{"formula": "Zn5Cd", "sg": "#189", "xc": "PET-MAD-S 1.6 (machine-learned potential)", "remark": "doubtful: it relaxed to a cell whose proportions differ from the given one's by over 8%", "enthalpy of formation [eV atom⁻¹]": 0.01}
{"formula": "PuGa3", "sg": "Pm-3m", "xc": "HSE06", "calculated bandgap [eV]": 0.00, "measured": "PuGa3 (P63/mmc): band gap 0 eV (a metal, no gap)"}
{"formula": "SrB2PbS6", "sg": "#148", "xc": "BEEF-vdW", "remark": "doubtful: the gap is so narrow that the bands may be inverted", "electron effective mass m* [m0]": 0.38}
{"formula": "Rb2SbSeCl5", "sg": "#107", "xc": "PET-OMAD-S+D3(BJ) (machine-learned potential)", "V/N [Å³/atom]": 27.0}